First-principles data

hexagonal W2Re10C7 in P-6m2 / r2SCAN / shear modulus G 285 GPa / Young's modulus (Y) 698 GPa
cubic Mn3Al2C in P4132 / PBEsol / shear modulus G 108 GPa / Young's modulus (Y) 275 GPa
monoclinic ZnInGaS4 in P21/m / r2SCAN+rVV10 / shear modulus G 25 GPa / Young's modulus (Y) 64 GPa
cubic Y3ZrH8 in Pm-3m / r2SCAN / shear modulus G 60 GPa / Young's modulus (Y) 149 GPa
tetragonal GdSc4Fe5 in P4/m / r2SCAN / shear modulus G 29 GPa / Young's modulus (Y) 78 GPa
tetragonal In2MoO6 in P42/mnm / r2SCAN / shear modulus G 74 GPa / Young's modulus (Y) 197 GPa
Zr8CoPd8Pb7Bi in R3m / r2SCAN / shear modulus G 47 GPa / Young's modulus (Y) 125 GPa
tetragonal LiMgZnCoMn2O8 in P43 / r2SCAN+U / shear modulus G 73 GPa / Young's modulus (Y) 190 GPa
hexagonal Ba2CeTi3H3O6 in P63/mmc / r2SCAN / shear modulus G 63 GPa / Young's modulus (Y) 160 GPa
hexagonal Ge2Sb2Te5 in P-3m1 / r2SCAN+D4 / shear modulus G 24 GPa / Young's modulus (Y) 59 GPa
monoclinic FePdAs in P21/m / r2SCAN / shear modulus G 32 GPa / Young's modulus (Y) 89 GPa
Co4NiIr5 in P2/c / r2SCAN / shear modulus G 150 GPa / Young's modulus (Y) 382 GPa
monoclinic cerium vanadate in P2/c / r2SCAN / shear modulus G 57 GPa / Young's modulus (Y) 152 GPa
Ba3Pb4Ge2 in P-3m1 / r2SCAN / shear modulus G 20 GPa / Young's modulus (Y) 50 GPa
orthorhombic ordered Mg0.5Cd0.5Se in Pna21 / r2SCAN+rVV10 / shear modulus G 15 GPa / Young's modulus (Y) 42 GPa
δ-niobium nitride / r2SCAN / shear modulus G 134 GPa / Young's modulus (Y) 353 GPa; vs experiment: shear modulus = 165 GPa (Voigt average of elastic constants measured by neutron scattering), Young's modulus = 400 GPa (sound velocity)